Computed values

ordered Ba0.5Sr0.5H2 (space group P4/mmm)
functional: LDA
elastic constant C33: 68.59 GPa
elastic constant C44: 24.01 GPa
Poisson's ratio (Hill average): 0.249
longitudinal speed of sound in a polycrystal: 4.320 km/s
transverse speed of sound in a polycrystal: 2.496 km/s
elastic Debye temperature: 316.2 K

lead silicide (PbSi9) (space group I-4)
functional: GFN1-xTB (tight binding)
elastic constant C33: 117.0 GPa
elastic constant C44: 50.09 GPa
Poisson's ratio (Hill average): 0.278
longitudinal speed of sound in a polycrystal: 6.322 km/s
transverse speed of sound in a polycrystal: 3.506 km/s
elastic Debye temperature: 406.0 K

PbSiGe2 (space group P-4m2)
functional: PBE
elastic constant C33: 78.18 GPa
elastic constant C44: 36.60 GPa

SiC (space group R-3m)
functional: GFN1-xTB (tight binding)
elastic constant C33: 459.7 GPa
elastic constant C44: 102.5 GPa
Poisson's ratio (Hill average): 0.238
longitudinal speed of sound in a polycrystal: 11.28 km/s
transverse speed of sound in a polycrystal: 6.612 km/s
elastic Debye temperature: 962.5 K
measured: SiC (3C, F-43m): Debye temperature 1200 K (300 K); SiC (phase not stated): Poisson's ratio 0.17 (single crystal), longitudinal speed of sound 12 km/s (ceramic, 298 K, hot-pressed), transverse speed of sound 7.2 km/s (ceramic, armour-grade tile, density 3.155 g/cm3, ultrasonic)

SiSSe (space group P3m1)
functional: rev-vdW-DF2
elastic constant C33: 35.23 GPa
elastic constant C44: 10.81 GPa

indium aluminum arsenide (InAl2As3) (space group I-4m2)
functional: PBEsol
elastic constant C33: 95.00 GPa
elastic constant C44: 44.55 GPa
Poisson's ratio (Hill average): 0.280
Vickers hardness (empirical estimate): 5.185 GPa
longitudinal speed of sound in a polycrystal: 5.030 km/s
transverse speed of sound in a polycrystal: 2.782 km/s

trigonal Se
functional: r2SCAN
elastic constant C33: 81.09 GPa
elastic constant C44: 14.21 GPa
Poisson's ratio (Hill average): 0.270
measured: C33 74.1 GPa, C44 14.8 GPa (trigonal, single crystal, 298 K), Poisson's ratio 0.27 (from measured elastic constants, ultrasonic)

bct Si (space group I4/mmm)
functional: r2SCAN
elastic constant C33: 198.7 GPa
elastic constant C44: 54.86 GPa
Poisson's ratio (Hill average): 0.260
Vickers hardness (empirical estimate): 7.624 GPa
longitudinal speed of sound in a polycrystal: 8.437 km/s
transverse speed of sound in a polycrystal: 4.807 km/s
measured: Si (Fd-3m): longitudinal speed of sound 8.4 km/s (298 K), transverse speed of sound 5.84 km/s (approximate); Si (cubic, Fd-3m): Knoop hardness 1150 kgf/mm², or 11.28 GPa (298 K); Si (diamond cubic, Fd-3m): Poisson's ratio 0.28 (300 K, (100) orientation)